Zn2Al7 (10-10) surface [P-31m], d_slab = 4.2 Å by HISS -> electronic DOS in a window of about ±0.2 eV centered on the Fermi energy 0.359 states/eV per atom
Pd3CuIn2 (110) surface [P4/mmm], d_slab = 6.9 Å by HSE12s (remark: doubtful: it includes the strain energy of another functional's geometry) -> surface energy σ 0.93 J/m2
In5AlP6 [Pm] by PET-OMat-S (machine-learned potential) -> atomic volume 25.4 A^3/atom
LiScTiRuO6 [P21] by vdW-DF -> calculated band gap 0.00 eV
HfTi2O6 [P1], neutral O monovacancy (site 3 of 6), 36-atom simulation cell by HSE06 hybrid DFT (remark: doubtful: two programs disagree under PBEsol) -> total spin magnetic moment of the cell 2 Bohr magnetons
TlHClBr [Cm], (010) surface, 15.0 Å film by GGA-PBEsol -> conduction band minimum below the vacuum level 2.58 eV
Pt5Al [P-62m], (10-10) surface, 8.3 Å film by PET-OMat-S (machine-learned potential) -> surface energy σ 1.69 J/m2
L12 TaRh3 [Pm-3m] by r2SCAN meta-GGA -> atomic volume 14.4 A^3/atom; vs measured: volume = 14.38 Å³/atom (diffraction)